{"compound": "rhombohedral Bi2Se3", "space_group": "R-3m", "method": "revPBE", "remark": "it relaxed far from the starting structure", "calculated smallest direct band-gap energy E_g,dir [eV]": 1.25, "experimental value": "band gap 0.27 eV (tetradymite, 298 K)"}
{"compound": "OsSb2", "space_group": "Pnnm", "method": "HSE", "calculated smallest direct band-gap energy E_g,dir [eV]": 1.47}
{"compound": "gamma-silver tungstate", "method": "HSE06, corrected for spin-orbit coupling", "calculated smallest direct band-gap energy E_g,dir [eV]": 3.28, "experimental value": "band gap 3.21 eV (powder, diffuse reflectance)"}
{"compound": "rhombohedral bismuth triiodide", "system": "geometry: r2SCAN-rVV10", "method": "LC-ωPBE", "calculated smallest direct band-gap energy E_g,dir [eV]": 7.33, "experimental value": "smallest direct gap 1.96 eV (single crystal, spectroscopic ellipsometry)"}
{"compound": "normal spinel zinc ferrite", "method": "r²SCAN0", "calculated smallest direct band-gap energy E_g,dir [eV]": 4.24, "experimental value": "smallest direct gap 2.3 eV (spinel, optical)"}
{"compound": "RTA (rubidium titanyl arsenate)", "method": "HSE06+D3", "calculated smallest direct band-gap energy E_g,dir [eV]": 4.96}
{"compound": "CeWO4Cl", "space_group": "#7", "method": "PBE0", "calculated smallest direct band-gap energy E_g,dir [eV]": 3.87}
{"compound": "KInSe2", "space_group": "C2/c", "system": "on the r2SCAN+rVV10 structure", "method": "G0W0@r²SCAN", "calculated smallest direct band-gap energy E_g,dir [eV]": 3.14, "experimental value": "KInSe2 (C2/c): band gap 2.71 eV (film, UV/visible spectroscopy)"}
{"compound": "SrMgSnSe4", "space_group": "Fdd2", "method": "optB86b-vdW", "calculated smallest direct band-gap energy E_g,dir [eV]": 1.76}
{"compound": "tellurium tetrachloride", "space_group": "#15", "method": "PBE0", "remark": "it relaxed far from the starting structure", "calculated smallest direct band-gap energy E_g,dir [eV]": 4.90}
{"compound": "zinc selenite", "space_group": "#61", "method": "PBE0", "calculated smallest direct band-gap energy E_g,dir [eV]": 6.52}
{"compound": "CsSmGeSe4", "space_group": "#19", "method": "GGA-PBE", "remark": "4f levels left out", "calculated smallest direct band-gap energy E_g,dir [eV]": 1.65, "experimental value": "band gap 2.2 eV (orthorhombic)"}
{"compound": "TiBr2", "space_group": "P-3m1", "method": "r²SCANh", "calculated smallest direct band-gap energy E_g,dir [eV]": 2.33}
{"compound": "rock-salt lithium bromide", "space_group": "#225", "system": "structure from r2SCAN relaxation", "method": "HISS", "calculated smallest direct band-gap energy E_g,dir [eV]": 6.78, "experimental value": "band gap 7.6 eV (rock salt, mostly low-temperature values)"}
{"compound": "zirconium triselenide", "space_group": "#11", "system": "geometry: r2SCAN-rVV10", "method": "G0W0@r²SCAN, plus r²SCAN's shift by spin-orbit coupling", "calculated smallest direct band-gap energy E_g,dir [eV]": 1.47}
{"compound": "green phase BaTm2CuO5", "method": "r²SCAN+rVV10", "remark": "4f levels left out", "calculated smallest direct band-gap energy E_g,dir [eV]": 1.59}
{"compound": "cesium lithium sulfate", "space_group": "#62", "method": "r²SCANh", "calculated smallest direct band-gap energy E_g,dir [eV]": 7.00}
{"compound": "barium zinc tungstate", "space_group": "#225", "method": "B3LYP", "calculated smallest direct band-gap energy E_g,dir [eV]": 4.88}
{"compound": "BST50", "space_group": "#225", "method": "HSE", "calculated smallest direct band-gap energy E_g,dir [eV]": 3.30, "experimental value": "BaSrTi2O6 (alloy, Pm-3m): smallest direct gap 3.96 eV (film, optical transmittance)"}
{"compound": "tetraindium tritelluride", "space_group": "#58", "method": "AM05", "calculated smallest direct band-gap energy E_g,dir [eV]": 0.09, "experimental value": "band gap 0.46 eV"}
{"compound": "delta-aluminum oxyhydroxide", "space_group": "#31", "method": "AM05", "calculated smallest direct band-gap energy E_g,dir [eV]": 6.07}
{"compound": "CsSc(SeO3)2", "space_group": "Pnma", "system": "on the r2SCAN structure", "method": "LC-ωPBE", "calculated smallest direct band-gap energy E_g,dir [eV]": 11.42, "experimental value": "optical gap 5.2 eV (298 K, UV-vis diffuse reflectance)"}
{"compound": "K2Hg3Sn2S8", "space_group": "Aea2", "system": "on the r2SCAN+rVV10 structure", "method": "r²SCAN0", "calculated smallest direct band-gap energy E_g,dir [eV]": 3.79}
{"compound": "zircon dysprosium vanadate", "method": "GGA-PBEsol", "remark": "4f levels left out", "calculated smallest direct band-gap energy E_g,dir [eV]": 2.93, "experimental value": "band gap 3.65 eV (powder, diffuse reflectance)"}
{"compound": "SrSn2Se4", "space_group": "Fdd2", "system": "on the r2SCAN+rVV10 structure", "method": "G0W0@HSE06", "remark": "it relaxed far from the starting structure", "calculated smallest direct band-gap energy E_g,dir [eV]": 2.40}
{"compound": "Tl3CuNb2Se12", "space_group": "#14", "method": "rVV10", "calculated smallest direct band-gap energy E_g,dir [eV]": 0.91}
{"compound": "cesium metavanadate", "space_group": "#57", "system": "structure from r2SCAN relaxation", "method": "mBJ", "calculated smallest direct band-gap energy E_g,dir [eV]": 3.84}
{"compound": "CsGeB3O7", "space_group": "#33", "system": "structure from r2SCAN relaxation", "method": "HSE06 with spin-orbit coupling", "calculated smallest direct band-gap energy E_g,dir [eV]": 6.72, "experimental value": "band gap 5.76 eV"}
{"compound": "LaPO4", "space_group": "P21/c", "method": "HSEsol", "calculated smallest direct band-gap energy E_g,dir [eV]": 7.69, "experimental value": "band gap 8.7 eV"}
{"compound": "Ag2Nb(S2)(P2S6)", "space_group": "#62", "method": "r²SCAN", "calculated smallest direct band-gap energy E_g,dir [eV]": 1.94}
{"compound": "tetragonal CsAuCl3 perovskite", "method": "vdW-DF-cx", "calculated smallest direct band-gap energy E_g,dir [eV]": 0.52}
{"compound": "rutile magnesium fluoride", "space_group": "#136", "system": "structure from r2SCAN relaxation", "method": "QSGW", "calculated smallest direct band-gap energy E_g,dir [eV]": 14.87, "experimental value": "band gap 12.4 eV (reflectance)"}